DFT-r2SCAN gives TiPt₆Sn (space group R-3m) a shear modulus of elasticity of 81 GPa and a tensile modulus of 219 GPa.

DFT-r2SCAN gives Ba₃ZnO₄ (01-15) (space group R-3c) (remark: perhaps lowered by a distortion) a specific surface energy of 0.70 J/m^2.

DFT-r2SCAN gives TaNb₂Re₃ (space group P-3m1) a ρ of 15.79 g/cc, a decomposition energy ΔE_d (compound minus competing phases) of 1 meV atom⁻¹, an E_coh of 7.65 eV atom⁻¹ and a density of states at the Fermi level of 0.22 per eV per atom.

r2SCAN+rVV10 predicts that CdZn2O3 (space group Cmc21) has a shear modulus of elasticity of 29 GPa and a tensile modulus of 82 GPa.

DFT-r2SCAN gives Cu₂Si (space group Immm) a magnetic moment per atom of 0.00 μB/atom.

DFT-r2SCAN predicts that TiPd₄Zn₃ (001) (space group I4/mmm) has a specific surface energy of 1.64 J/m^2.

r2SCANh gives YAgTe2 (space group P-421m) a magnetic moment per atom of 0.00 μB/atom.

DFT-r2SCAN predicts that minium (trilead tetraoxide) has a ρ of 8.67 g/cc, a decomposition energy ΔE_d (compound minus competing phases) of -26 meV atom⁻¹ and an E_coh of 4.00 eV atom⁻¹. Experimentally, it has a density of 8.92 g/cm³ (minium) and a cohesive energy of 3.3927 eV per atom (tetragonal, 0 K).

r2SCAN+rVV10 gives NaLiLa₇Co₄Zn₄B₄ (space group I4mm) a ρ of 5.87 g/cc, a decomposition energy ΔE_d (compound minus competing phases) of 15 meV atom⁻¹, an E_coh of 4.33 eV atom⁻¹ and a density of states at the Fermi level of 0.66 per eV per atom.

DFT-r2SCAN predicts that CoIr₂ (013) (space group Immm) has a specific surface energy of 2.29 J/m^2.

r2SCAN+rVV10 gives diindium trioxide (space group R-3m) an average volume per atom of 13.2 A^3/atom. In the lab, In2O3 (R-3c) shows a volume of 12.61 Å³/atom (diffraction).

DFT-r2SCAN gives Ba₂TaMoO₆ (space group Fm-3m) an average volume per atom of 13.8 A^3/atom.

r2SCAN+rVV10 gives EuAg₁₂Cd₁₁Ga₁₂Te₃₆ (space group Cm) (remark: the magnetic order is undecided) a max. atomic moment of 6.85 Bohr magnetons, a μ_0M_s of 0.04 T and an energy change from FM to the most stable non-FM ordering of 0.0 meV per magnetic atom.

r2SCAN+rVV10 gives RaBi₂Te₄ (space group R-3m) a ρ of 7.21 g/cc, a decomposition energy ΔE_d (compound minus competing phases) of 76 meV atom⁻¹ and an E_coh of 3.08 eV atom⁻¹.

r2SCAN+rVV10 gives Tl₃BaV₅O₁₅ (space group P-1) a magnetic moment per atom of 0.00 μB/atom.

DFT-r2SCAN gives BiCuO₂ (space group P2₁/m) a B_0 of 49 GPa.

DFT-PBEsol gives a neutral vacancy on the N sublattice (V_N) in Zr₁₅WO₉N₁₆ (space group R3) (in the nitrogen-rich limit) a defect formation enthalpy ΔH_f of 0.88 eV.

r2SCAN+U gives TlV₁₅F₄₈ (space group P-1) an average volume per atom of 12.6 A^3/atom.

the study of doping limits (r2SCAN+rVV10, against HSE06's band edges) gives WMoSe₂S₂ (space group P-6m2) a p-type pinning energy relative to the VBM of -1.89 eV and a depth of the n-type pinning level below the bottom of the conduction band of -1.29 eV.

DFT-r2SCAN predicts that PbCdRu₂O₇ (space group Imma) has a ρ of 7.89 g/cc, a decomposition energy ΔE_d (compound minus competing phases) of -13 meV atom⁻¹, an E_coh of 4.53 eV atom⁻¹ and a density of states at the Fermi level of 0.22 per eV per atom.

r2SCAN+rVV10 predicts that MgBe₂Te₂Se (space group P3m1) has an average volume per atom of 23.6 A^3/atom.

r2SCAN+rVV10 gives La₄InTe₃ (space group Pm-3m) a shear modulus of elasticity of 30 GPa and a tensile modulus of 75 GPa.

r2SCAN+rVV10 predicts that BiInS3 (space group Pm) has a B_0 of 34 GPa.

the study of doping limits (r2SCAN, against HSE06's band edges) gives barium carbodiimide (space group I4/mcm) a p-type pinning energy relative to the VBM of 1.58 eV and a depth of the n-type pinning level below the bottom of the conduction band of -0.46 eV.

DFT-r2SCAN predicts that Ba₈Ta₁₆O₃₁ (space group I4/mmm) has a ρ of 9.93 g/cc, a decomposition energy ΔE_d (compound minus competing phases) of 38 meV atom⁻¹, an E_coh of 7.07 eV atom⁻¹ and a density of states at the Fermi level of 0.15 per eV per atom.

r2SCAN+U gives spinel ZnFe2O4 (space group Fd-3m) a magnetic moment per atom of 0.00 μB/atom.

DFT-r2SCAN predicts that AlHf₃N₂ (space group P6₃/mmc) has a magnetic moment per atom of 0.00 μB/atom.

the study of doping limits (r2SCAN, against HSE06's band edges) predicts that BeZnP₄ (space group P2₁/c) has a p-type pinning energy relative to the VBM of -0.49 eV and a depth of the n-type pinning level below the bottom of the conduction band of -0.62 eV.

DFT-r2SCAN gives ZnTeO₄ (space group P4/m) a heat of formation of -1.18 eV atom⁻¹.

r2SCAN+rVV10 gives In₈Te (space group P-3m1) a shear modulus of elasticity of 15 GPa and a tensile modulus of 40 GPa.

DFT-r2SCAN predicts that Al₄HfCSe₆ (110) (space group F-43m) has a specific surface energy of 0.57 J/m^2.

r2SCAN+U predicts that Cs₃TlMo₂(SO₄)₆ (space group P-3) has a shear modulus of elasticity of 17 GPa and a tensile modulus of 42 GPa.